DFT results

r2SCAN+rVV10 predicts that Ti6Cu5Al (space group P4mm) has a N(E) within ~0.4 eV of E$_F$ of 0.519 states/eV per atom. DFT-HSE06 predicts that palladium at the silver position (PdAg) (site 1 of 4) in orthorhombic Ba$_3$Ag$_8$ (space group Immm) (1-in-24 replacement) has a N(E) within ~0.4 eV of E$_F$ of 0.339 states/eV per atom. DFT (LDA) gives mercury at the aluminum position (HgAl) (next to 6 Al and 6 Ti) in tetragonal TiAl$_2$ (space group I4$_1$/amd) (1-in-16 replacement) a N(E) within ~0.4 eV of E$_F$ of 0.473 states/eV per atom. AM05 gives cubic iron(II) oxide (space group Fm-3m) a N(E) within ~0.4 eV of E$_F$ of 0.719 states/eV per atom, a near-E$_F$ spin polarization of -89.27 % and a largest local magnetic moment (spin contribution) of 3.437 μB. Experimentally, it has an ordered moment of 4.03 μB (for Fe, for the composition Fe₀.₉₉O, at 8 K, by neutron diffraction, on a powder).